According to SevenNet-l3i5 (machine-learned potential), PbCdIrFe (No. 99) (remark: without LO-TO splitting) has a highest-frequency Γ mode without LO–TO splitting of 176 1/cm.
At the GGA-PBE level, theta-tantalum nitride (No. 187) (remark: without LO-TO splitting) shows a highest-frequency Γ mode without LO–TO splitting of 528 1/cm.
According to GGA-PBEsol, cubic BAs (F-43m) (-1.6% biaxial strain in the (001) plane) (remark: without LO-TO splitting) has a highest-frequency Γ mode without LO–TO splitting of 711 1/cm. In experiments on unstrained BAs (zinc blende, F-43m), the highest zone-centre phonon is 698 cm⁻¹ (single crystal, 294 K, Raman spectroscopy).
At the GFN1-xTB (tight binding) level, an ultrathin sheet of zirconium disulfide (+1.2% in-plane uniaxial strain perpendicular to the shortest lattice vector) (remark: without LO-TO splitting) shows a highest-frequency Γ mode without LO–TO splitting of 280 1/cm.
At the PET-OMAD-S (machine-learned potential) level, Zn4InAs3 (No. 123) (remark: without LO-TO splitting) shows a highest-frequency Γ mode without LO–TO splitting of 214 1/cm.
At the r²SCAN level, ScBa2SbO6 (No. 123) (remark: without LO-TO splitting) shows a highest-frequency Γ mode without LO–TO splitting of 715 1/cm.
According to PET-MAD-S 1.6 (machine-learned potential), K4LiAlF8 (C2/m) (remark: without LO-TO splitting) has a highest-frequency Γ mode without LO–TO splitting of 669 1/cm.
At the r²SCAN level, AlGa2Sb3 (No. 156) (remark: without LO-TO splitting) shows a highest-frequency Γ mode without LO–TO splitting of 324 1/cm.
According to MACE-MPA-0 (machine-learned potential), Cu12Sn3Sb (Pmm2) (remark: without LO-TO splitting) has a highest-frequency Γ mode without LO–TO splitting of 190 1/cm.
According to PET-MAD-S 1.6+D3(BJ) (machine-learned potential), NaK5Te3 (No. 189) (remark: without LO-TO splitting) has a highest-frequency Γ mode without LO–TO splitting of 223 1/cm.
According to PET-OMat-S (machine-learned potential), HfZrNb3N5 (Imm2) (remark: without LO-TO splitting) has a highest-frequency Γ mode without LO–TO splitting of 565 1/cm.
At the GGA-PBE level, HInO2 (No. 31) ((001) biaxial strain, ε∥ = -3.6%, ε⊥ = 0) (remark: without LO-TO splitting) shows a highest-frequency Γ mode without LO–TO splitting of 1817 1/cm.
According to r²SCAN, Ta2Zr (No. 227) (remark: without LO-TO splitting) has a highest-frequency Γ mode without LO–TO splitting of 216 1/cm.
At the GGA-PBEsol level, Al2GaScN4 (No. 156) (remark: without LO-TO splitting) shows a highest-frequency Γ mode without LO–TO splitting of 770 1/cm.
At the PET-OMat-S (machine-learned potential) level, SnNi2Sc2Se (No. 160) (remark: without LO-TO splitting) shows a highest-frequency Γ mode without LO–TO splitting of 249 1/cm.
According to r²SCAN, an ultrathin sheet of ZnSn2O3 (biaxially strained in plane by +4%) (remark: doubtful: it relaxed to a cell whose proportions differ from the given one's by over 8%; without LO-TO splitting) has a highest-frequency Γ mode without LO–TO splitting of 539 1/cm.